Compound; Space group; Case; expt.; Method; Remark; Result
HgSb2Si; No. 160; lattice parameters set to PbSiSb2 values; -; SCAN; -; "electronic DOS in a window of about ±0.2 eV centered on the Fermi energy 0.749 states/eV per atom; Fermi velocity averaged over the Fermi surface 3.898 10⁵ m/s"
CuMgO2; No. 31; -; -; MACE-MPA-0 (machine-learned potential); -; V/N 12.0 Å3/atom
Al2CuRh; No. 225; -; -; PBE; -; "a-axis lattice constant 5.999 Å; density ρ 6.781 g/cm^3; average nearest-neighbour interatomic distance 2.598 Å; shortest bond length from Al to its first coordination sphere 2.598 Å; distance from aluminum to the furthest atom in its first coordination sphere 2.598 Å"
Al3PN4; P3m1; -; -; PBE; -; V/N 10.9 Å3/atom
HfNbO8Zr2; No. 21; -; -; PBE; doubtful: it includes the strain energy of another functional's geometry; heat of formation -3.17 eV/atom
As4CLa4Ti; No. 187; -; -; PBE; doubtful: it includes the strain energy of another functional's geometry; heat of formation -0.69 eV/atom
CsF10Fe3; No. 28; -; -; PBE+U; -; net magnetization 0.00 Bohr magnetons per atom
HfO8Ti3; No. 12; ε_[001] = +1.5%, uniaxial; -; r2SCAN; -; V/N 11.0 Å3/atom
FeVO3F; Cmc21; -; -; PBE+U; -; "a-axis lattice constant 6.301 Å; unit cell dimension b 7.034 Å; lattice parameter c 6.038 Å"
S2Se2TiZr; -; two-dimensional structure, +0.5% uniaxial strain along the shortest lattice vector; -; r2SCAN; -; electron affinity χ 5.47 eV
MnPtTe2; No. 44; +3.6% biaxial strain in (001), no Poisson relaxation; -; PBEsol; -; net magnetization 0.95 Bohr magnetons per atom
calcite-type BGaO3; -; ε_[1-100] = -0.5%, uniaxial; -; LDA; -; electron band mass 0.62 m_0
AsO8TaY2; No. 8; -2% biaxial strain parallel to (100); -; PBE; doubtful; hole eff. mass (directional harmonic avg.) 3.530 m_0
A-type O3Pr2; No. 164; -1% biaxial strain parallel to (10-10); unstrained O3Pr2 (P321): volume 15.40 Å³/atom (diffraction); MACE-MPA-0 (machine-learned potential); -; V/N 15.9 Å3/atom
MoRu; P-6m2; -; Mo0.5Ru0.5 (alloy): band gap 0 eV (a metal, no gap); PW91; -; calculated band gap 0.00 eV
In3P2Sb; No. 119; -; -; SevenNet-l3i5 (machine-learned potential); -; V/N 29.7 Å3/atom